Calculated properties

According to HSE, STe2Zn3 (C222) ((001) in-plane biaxial strain of -1.5%) has a unit-cell parameter a of 4.180 angstrom, a b of 6.918 angstrom, a c-axis lattice parameter of 9.484 angstrom, a density ρ of 5.854 g/cm³, a mean nearest-neighbour distance of 2.543 angstrom and a minimum distance from S to its nearest neighbors of 2.448 angstrom. At the r²SCAN level, CGaMo2 MAX phase (P6_3/mmc) (ε_[0001] = -0.8%, uniaxial) shows an average lateral strain of 0.372 %. According to r2SCAN+SOC, GeSiTa (P3_112) (ε_[0001] = -2.4%, uniaxial) has a cell volume per atom of 15.0 Å3/atom. At the HSE06+D3 level, carbon dioxide (P4_2/mnm) (at p = 0.5 GPa) shows a cell volume per atom of 14.3 Å3/atom. Experiment gives CO2 (Pa-3) at ambient pressure a volume of 14.82 Å³/atom (150 K, diffraction).